First-principles data

According to r2SCAN meta-GGA, Ta2Al3Sn [Fmmm, orthorhombic] has a volume of 21.7 Å³ per atom.

At the DFT-LDA level, K2AgSbO4 [I-4, tetragonal] (+1% biaxial strain in the (001) plane) shows a volume of 17.2 Å³ per atom.

At the r2SCAN+rVV10 level, SrNi2Al [R-3m, rhombohedral] shows a volume of 19.5 Å³ per atom.

According to SevenNet-l3i5 (machine-learned potential), MgCdCa2O4 [R3m] has a volume of 16.4 Å³ per atom.

According to PET-OMat-S (machine-learned potential), Be5Pt [F-43m, cubic] (-1.2% biaxial strain in the (001) plane) has a volume of 8.7 Å³ per atom.

According to r2SCAN meta-GGA, gray tin (tin) has a volume of 35.4 Å³ per atom. As measured, it has a volume of 34.19 Å³/atom (diffraction).

At the HSE06 hybrid DFT level, SrAg2Se2 [I4/mmm, tetragonal] shows a volume of 23.7 Å³ per atom.

At the TM level, MgRuIrSn [F-43m, cubic] shows a volume of 15.4 Å³ per atom.

At the Stillinger-Weber (force field) level, Zn4SSe3 [Cm] shows a volume of 22.1 Å³ per atom.

According to r2SCAN meta-GGA, YScAg4 [Cmmm, orthorhombic] has a volume of 19.9 Å³ per atom.

At the r2SCAN meta-GGA level, Mn4Fe2AlPb [I4/mmm, tetragonal] (remark: doubtful) shows a volume of 15.1 Å³ per atom.

According to r2SCAN+D4, Cs5AuS2Se [P4/mmm] has a volume of 52.0 Å³ per atom.

According to DFT-LDA, rock-salt SrO [Fm-3m] has a volume of 16.4 Å³ per atom. Experimentally, it has a volume of 17.19 Å³/atom (298 K, diffraction).

According to BEEF-vdW, CaCo2SiPb [I4mm] has a volume of 18.7 Å³ per atom.

At the MACE-MPA-0 (machine-learned potential) level, W2Ti [Cmcm, orthorhombic] shows a volume of 16.1 Å³ per atom.

According to r2SCAN+rVV10, tungsten dichloride dioxide [Pmc21, orthorhombic] (-1% biaxial strain in the (100) plane) has a volume of 23.1 Å³ per atom.

According to HSE03+SOC, Hf2ZrTi3N6 [C2/m, monoclinic] has a volume of 10.5 Å³ per atom.

At the DFT (PBEsol) level, ScHf2N2 [Immm, orthorhombic] shows a volume of 13.7 Å³ per atom.

At the MS1 level, CsKBe2Br6 [Cm, monoclinic] shows a volume of 34.5 Å³ per atom.

According to HSE12s, TiTa2Mo3 [Cmm2, orthorhombic] has a volume of 16.4 Å³ per atom.

According to HSE06 hybrid DFT, Fe2IrZn [P4/mmm, tetragonal] has a volume of 13.3 Å³ per atom.

According to vdW-DF, BaSr3Mg2As4 [Cm] has a volume of 31.6 Å³ per atom.

At the r2SCAN+rVV10 level, Sr3V2O6 [I4/mmm] shows a volume of 13.4 Å³ per atom.

At the HSE06 hybrid DFT level, CdAlSiN3 [P21, monoclinic] shows a volume of 11.3 Å³ per atom.